Computed values

With hybrid DFT (HSE06), we obtain for A-La2O3 an incompressibility of 123 GPa. In experiments on it, the bulk modulus is 102 GPa (powder, high-pressure X-ray diffraction).

With DFT-PBEsol, we obtain for SrMg4AgZn2 (space group R-3m) an incompressibility of 37 GPa.

With PET-OMat-S (machine-learned potential), we obtain for ZrMn3In6 (space group Pm, No. 6) an incompressibility of 58 GPa.

Calculations on Ta2NbW5 (space group P2/m, No. 10) with DFT-PBEsol yield an incompressibility of 276 GPa.

With rVV10, we obtain for TiVSn2S8 (space group P2/m, No. 10) an incompressibility of 42 GPa.

Calculations on Y2SiGeO7 (space group P43, No. 78) with SevenNet-0+D3(BJ) (machine-learned potential) yield an incompressibility of 141 GPa.

Calculations on InGaLu2O6 (space group C2/m, No. 12) with MACE-MPA-0 (machine-learned potential) yield an incompressibility of 168 GPa.

With DFT-PBEsol, we obtain for PtNiCu6 (space group C2/m) an incompressibility of 190 GPa.

Calculations on Nb2W2Mo3C7 (space group P3m1) with MACE-MPA-0 (machine-learned potential) yield an incompressibility of 385 GPa.

Calculations on MgTi2C (space group R3m, No. 160) with PET-OMAD-S (machine-learned potential) yield an incompressibility of 90 GPa.

With DFT-PBEsol, we obtain for Sc6PtCu5 (space group Cmmm, No. 65) an incompressibility of 106 GPa.

Calculations on Mg2Sc2Pd (space group I4/mmm, No. 139) with DFT-PBEsol yield an incompressibility of 60 GPa.

With SevenNet-0 (machine-learned potential), we obtain for MgY2GeO6 (space group R-3, No. 148) an incompressibility of 134 GPa.

With HSEsol, we obtain for W3Mo3Al2 (space group Pmm2, No. 25) an incompressibility of 272 GPa.

Calculations on Al3GaSb2As2 (space group Cmm2) with DFT (LDA) yield an incompressibility of 64 GPa.

Calculations on InSb3SeSTe4 (space group Pm, No. 6) with PET-OMAD-S+D3(BJ) (machine-learned potential) yield an incompressibility of 46 GPa.

With SevenNet-l3i5 (machine-learned potential), we obtain for La4In3GaO12 (space group P-1, No. 2) an incompressibility of 144 GPa.

With rev-vdW-DF2, we obtain for GeS2 (space group P42/nmc, No. 137) an incompressibility of 33 GPa. In the lab, GeS2 (amorphous) shows a bulk modulus of 13.5 GPa.

With DFT-PBEsol, we obtain for ZrTaIr2 (space group P4/mmm, No. 123) an incompressibility of 236 GPa.

Calculations on MnFe2CoNi6 (space group P21/m, No. 11) with PET-OMat-S (machine-learned potential) yield an incompressibility of 175 GPa.

With PET-OMat-S (machine-learned potential), we obtain for Y3PdZn3Si2 (space group P-62m, No. 189) an incompressibility of 84 GPa.

Calculations on CaS2 (space group Immm) with hybrid DFT (HSE06) yield an incompressibility of 48 GPa.

Calculations on Ti2TaMn (space group P4/mmm) with MACE-MPA-0 (machine-learned potential) yield an incompressibility of 177 GPa.

Calculations on CuAgGa2Se4 (space group I-4) with hybrid DFT (HSE06) yield an incompressibility of 60 GPa.

With DFT-PBEsol, we obtain for Ca2ZnGa6 (space group C2/m) an incompressibility of 56 GPa.

Calculations on InMnI3 (space group C2/m, No. 12) with DFT-PBEsol (remark: not the ground state) yield an incompressibility of 11 GPa.

Calculations on Sc2AlN3 (space group C2/m, No. 12) with DFT-PBEsol yield an incompressibility of 223 GPa.

With MACE-MPA-0 (machine-learned potential), we obtain for Ba2Sc2Sb2P (space group I4/mmm) an incompressibility of 39 GPa.

With hybrid DFT (HSE06), we obtain for BaCaY4O8 (space group F-43m, No. 216) an incompressibility of 115 GPa.

With DFT-PBEsol, we obtain for RhIn2 (space group Fm-3m, No. 225) an incompressibility of 109 GPa.

With DFT-PBEsol, we obtain for Ti3MnPd4 (space group P4/mmm, No. 123) an incompressibility of 186 GPa.

Calculations on Mo4CoGaSe5S3 (space group Cm, No. 8) with PET-OMat-S (machine-learned potential) yield an incompressibility of 105 GPa.